{"compound": "Ag2MgSiTeS3", "space_group": "Cm", "system": "temperature: 300, mass of: S, mass: 79.0", "method": "Boltzmann equation in r2SCAN, with S's mass set to 79", "relative coherence contribution to the lattice thermal conductivity at 300 K (BTE, r2SCAN, one element's mass changed) [%]": 21.79, "relative weight of four-phonon processes in the scattering of heat-conducting phonons at 300 K after changing the mass of one atomic species (r2SCAN Boltzmann transport) [%]": 31.0, "κ-weighted median phonon MFP at 300 K with mass substitution on one element (Boltzmann transport, r2SCAN meta-GGA) [nm]": 9.8, "lattice thermal conductivity along the a axis at 300 K from the Boltzmann transport equation in r2SCAN with the atomic mass of one element changed [W/m·K]": 0.67, "r2SCAN lattice thermal conductivity κ_lat in the b direction at 300 K from the Boltzmann transport equation with one element's mass altered [W/m·K]": 0.83, "phonon thermal conductivity in the c direction at 300 K from the BTE with r2SCAN force constants and one element assigned a different mass [W/m·K]": 0.60}
{"compound": "B-site ordered inverse spinel NFO", "space_group": "P4_122, No. 91", "system": "temperature: 300, grain: 20", "method": "r2SCAN+U", "remark": "without scattering by spins", "maximum directional κL at 300 K from the r2SCAN+U phonon Boltzmann transport equation [W/m·K]": 28.32, "average lattice thermal conductivity of the isotopically pure crystal at 300 K (BTE, r2SCAN+U) [W/m·K]": 27.22, "lattice thermal conductivity along the a axis at 300 K from the Boltzmann transport equation with r2SCAN+U [W/m·K]": 26.32, "lattice contribution to the thermal conductivity along b at 300 K (Peierls–Boltzmann equation, r2SCAN with a Hubbard U correction) [W/m·K]": 26.32, "κph ∥ c (300 K, BTE, r2SCAN with Hubbard U) [W/m·K]": 28.32, "observed": "NiFe2O4 (Fd-3m): thermal conductivity 12.3 W/(m K) (polycrystal, 93.3% dense, 300 K, laser flash diffusivity); NiFe2O4 (inverse spinel, Fd-3m): thermal conductivity 3.8 W/(m K) (298 K, approximate value)"}
{"compound": "Zn2InPN4", "space_group": "I-4, No. 82", "method": "HSE06 hybrid DFT", "calculated direct band gap [eV]": 3.27}
{"compound": "UMn", "space_group": "Fd-3m", "system": "(211) surface", "method": "DFT (PBEsol)", "γ_surf [J m⁻²]": 2.3}